With PBEsol+U, we obtain for CuScSe2 [#122] a volume of 23.9 Å3/atom.
With r2SCAN-L, we obtain for Au3Ag [#25] (at 3 GPa) a volume of 17.6 Å3/atom.
Calculations on Sn2In2Te5 [#164] with rVV10 yield a volume of 33.1 Å3/atom.
With r2SCAN+rVV10, we obtain for Cu2CoSiS4 [#7] (remark: not the ground state) a volume of 17.4 Å3/atom. Experimentally, Cu2CoSiS4 (I-42m) has a volume of 17.87 Å³/atom (diffraction).